DFT results

We ran RPBE on NbCr2Ga [Ama2] (remark: doubtful: it includes the strain energy of another functional's geometry) and found that its heat of formation is 0.03 eV per atom.
When Si₁₀C₈SnGe [P1, triclinic] is calculated with RPBE (remark: doubtful: it includes the strain energy of another functional's geometry), the heat of formation is 0.23 eV per atom.
When AlCl3 [C2/m] is calculated with PBEsol+D3, the heat of formation is -1.69 eV per atom. When it is measured, the formation enthalpy is -704.3 kJ/mol (298.15 K, evaluated thermochemical table).
When Bi₂SeSCl₂ [Pmc2₁, orthorhombic] is calculated with PBE+D3(BJ), the heat of formation is -0.76 eV per atom.
We ran RPBE+D3 on Al₆N₃As₂P [P31m, trigonal] (remark: doubtful: it includes the strain energy of another functional's geometry) and found that its heat of formation is -0.55 eV per atom.
We ran DFT (PBEsol) on Sc₂AlGaO₆ [R3, rhombohedral] and found that its heat of formation is -3.02 eV per atom.
We ran AM05 on SnSi5N8 [Pm] (remark: doubtful: it includes the strain energy of another functional's geometry) and found that its heat of formation is -0.82 eV per atom.
When AuCuSn2 [P3m1] is calculated with PET-OMAD-S (machine-learned potential), the heat of formation is -0.14 eV per atom.